How well do first-principles methods describe OsTe2 (Pa-3)?

Lattice constant a. Calculations give 6.468 Å with r2SCAN-L, 6.469 Å with DFT (PBE), 6.451 Å with rev-vdW-DF2, 6.393 Å with DFT (PBEsol), 6.359 Å with DFT-LDA, 6.389 Å with r2SCAN0, 6.389 Å with HSE06 hybrid DFT, 6.415 Å with vdW-DF-cx, 6.441 Å with r2SCAN meta-GGA, 6.399 Å with PBE0, 6.501 Å with BEEF-vdW, 6.507 Å with RPBE, 6.709 Å with vdW-DF2 and 6.525 Å with LAK. Experiment gives 6.38 Å (C2 (pyrite type), diffraction).

Volume. Calculations give 21.43 Å³/atom with DFT-LDA, 22.96 Å³/atom with RPBE, 21.65 Å³/atom with AM05, 21.73 Å³/atom with HSE06 hybrid DFT, 22.59 Å³/atom with DFT (PBE), 22 Å³/atom with vdW-DF-cx, 23.54 Å³/atom with rVV10, 21.84 Å³/atom with PBE0, 21.92 Å³/atom with PBE+D3, 21.69 Å³/atom with SCAN, 22.33 Å³/atom with optB86b-vdW, 21.6 Å³/atom with revPBE+D3, 22.27 Å³/atom with r2SCAN meta-GGA and 22.03 Å³/atom with r2SCANh. Experiment gives 21.81 Å³/atom (diffraction).